compound, symmetry, case, method, result, expt.
tetragonal ZnMn2O3, P-4m2, -, DFT-HSE06, maximum on-site magnetic moment 4.00 Bohr magnetons; net magnetization 0.00 T; min(E_non-FM) − EFM -189 meV per magnetic atom, -
orthorhombic SrMgSn, Pnma, -, DFT-PBE, volume per atom 30.0 Å³/atom, volume 29.35 Å³/atom (diffraction)
triclinic K2W4O13, P-1, -, DFT-HSE06, calculated smallest valence-to-conduction band separation at the same k-point 3.83 eV, -
tetragonal Ra2SbBr, I41/amd, -, HSEsol, magnetization M 0.00 μB/atom, -
orthorhombic Ac2MgS4, Pnma, -, DFT-HSE06, volume per atom 30.7 Å³/atom, -
Sr2FeO3Cl, P4/nmm, -, r2SCAN+U, E_form -2.65 eV atom⁻¹, -
cubic perovskite TlMnCl3, Pm-3m, -, DFT-PBE, maximum on-site magnetic moment 4.26 Bohr magnetons; net magnetization 0.00 T; min(E_non-FM) − EFM -107 meV per magnetic atom, "TlMnCl3 (phase not stated): ordered moment 4.7 μB (for Mn, 77 K)"
hexagonal MnTe, -, transition: Néel, r2SCAN+rVV10 fit to orders, T_N^MF (total-energy mapping) 553 K; θCW (fit to energies of magnetic configurations) -802 K; magnon bandwidth from energy mapping 63 meV; spin-wave velocity (total-energy mapping) 31.0 km/s, "Curie-Weiss temperature -690 K (hexagonal, polycrystal, magnetic susceptibility)"
tetragonal RbKCu2F6, P4/mcc, -, DFT-r2SCAN, magnetization M 0.00 μB/atom, -
monoclinic NiMnO(AsO4), C2/c, -, PBE+U, volume per atom 12.1 Å³/atom, -
triclinic PbS2O7, P-1, -, r2SCAN with spin-orbit coupling, valence-band-edge spin splitting calculated with r²SCAN 0.000 meV; r2SCAN-calculated Rashba SOC parameter α of the VB edge 0.00 eV Å; r2SCAN spin splitting at the conduction band minimum 0.000 meV; Rashba coupling strength αR at the bottom of the conduction band in r2SCAN 0.00 eV Å; r2SCAN VBM valley splitting 0.000 meV, -
tetragonal BaBeSe2, I-42d, -, DFT-HSE06, E_form -1.48 eV atom⁻¹, -
tetragonal LaCu4Zn2, I4/mmm, -, DFT-r2SCAN, energy relative to competing phases 21 meV/atom; N(EF) 0.41 per eV per atom, -
Co3AsO8, C2/m, -, r2SCAN+U, magnetization M 0.00 μB/atom, -
monoclinic P4S6, P21/m, -, DFT-HSE06, calculated energy gap 2.93 eV, -
alpha-MgH2, P42/mnm, -, DFT-PBE, magnetization M 0.00 μB/atom, -
hexagonal BaAuTl, P-62m, -, DFT-PBE, E_form -0.56 eV atom⁻¹, -
K2NaIrF6, Fm-3m, -, "G0W0 from r2SCAN, before the exciton", "calculated QP gap Eg (G₀W₀, no e–h interaction) 6.96 eV", -
orthorhombic Co2BO4, Imma, -, r2SCAN+U, volume per atom 8.3 Å³/atom, -
monoclinic NaVMoO6, Cm, -, r2SCAN+rVV10, E_form -2.34 eV atom⁻¹, -
POF3, R3m, -, DFT-PBE, ρ_calc 1.62 g cm⁻³; E_coh 4.47 eV atom⁻¹, POF3 (phase not stated): density 1.7 g/cm³ (at the melting point)
orthorhombic ScNbNi2Si2, Pmn21, -, DFT-r2SCAN, ρ_calc 6.18 g cm⁻³; energy relative to competing phases 18 meV/atom; E_coh 5.66 eV atom⁻¹; N(EF) 0.20 per eV per atom, -
trigonal ZnSO4, P3121, -, DFT-r2SCAN, magnetization M 0.00 μB/atom, -
FePdCl6, C2, -, r2SCAN+U, calculated smallest valence-to-conduction band separation at the same k-point 0.84 eV, -